formula	space group	method	volume [Å³/atom]	lab value
HfSiO	P4/nmm, No. 129	r2SCAN	12.9	-
Li2CaGe2	I4/mmm	r2SCAN+rVV10	19.8	-
PtIrLi2	R-3m, No. 166	r2SCAN+rVV10	13.3	-
MgLi2H4	I4/mmm, No. 139	r2SCAN+rVV10	9.4	-
Bi3PbPt2	Pm, No. 6	r2SCAN	26.6	-
Pd2PtH2	I4/mmm	r2SCAN	10.3	-
Ti2MgN3	Immm, No. 71	r2SCAN	9.6	-
BiHg6Pd2Pr	I4/mmm, No. 139	r2SCAN+rVV10	23.6	-
SnAgSm3S7	P63, No. 173	r2SCAN	22.5	-
Cs2CdVBr6	Fm-3m	r2SCAN+U+rVV10	31.6	-
ZrHfNaTe3	R3m, No. 160	r2SCAN	26.1	-
IrLaSi3	I4mm, No. 107	r2SCAN	18.1	volume = 17.99 Å³/atom (diffraction)
Bi2MgSr	I4/mmm, No. 139	r2SCAN+rVV10	31.5	-
Pd2SrSi2	I4/mmm, No. 139	PBE	18.8	-
NbBe7O9F	P2, No. 3	r2SCAN	8.4	-
SnLi3Sb3Te7	R3, No. 146	r2SCAN	29.5	-
RhCuO2	P63/mmc, No. 194	r2SCAN	11.7	RhCuO2 (R-3m): volume = 11.71 Å³/atom (diffraction)
K2Rb2CsF5	Immm, No. 71	r2SCAN+rVV10	21.4	-
magnesium difluoride	C2/m, No. 12	r2SCAN+rVV10	13.1	MgF2 (P42/mnm): volume = 10.88 Å³/atom (diffraction)
rock-salt sodium hydride	-	r2SCAN	13.9	volume = 14.53 Å³/atom (diffraction)
LiMoO3(OH)·H2O	P21, No. 4	r2SCAN+rVV10	9.2	-
Al2MgP2	P63/mmc, No. 194	r2SCAN	19.5	-
AlMn2Lu	I4/mmm, No. 139	r2SCAN	17.4	-
Ca2Pd2H	P4/mmm	r2SCAN	17.7	-
Ga2TiSi	I4/mmm, No. 139	r2SCAN	14.8	-
Cu3Au-type Pt3Ti	-	r2SCAN	15.1	volume = 14.80 Å³/atom (diffraction)
Ir2CaSi2	I4/mmm, No. 139	PBEsol	16.4	-
barium tin tetrafluoride	P4/nmm, No. 129	r2SCAN	17.4	-
Zn4CsP3	P4/mmm, No. 123	r2SCAN	21.4	volume = 21.56 Å³/atom (200 K, diffraction)
AuCa2As	Fm-3m, No. 225	r2SCAN	23.6	-
Ni2Ga3	P-3m1	r2SCAN	13.6	volume = 13.89 Å³/atom (diffraction)
Re2CaSi2	I4/mmm, No. 139	r2SCAN+rVV10	17.1	-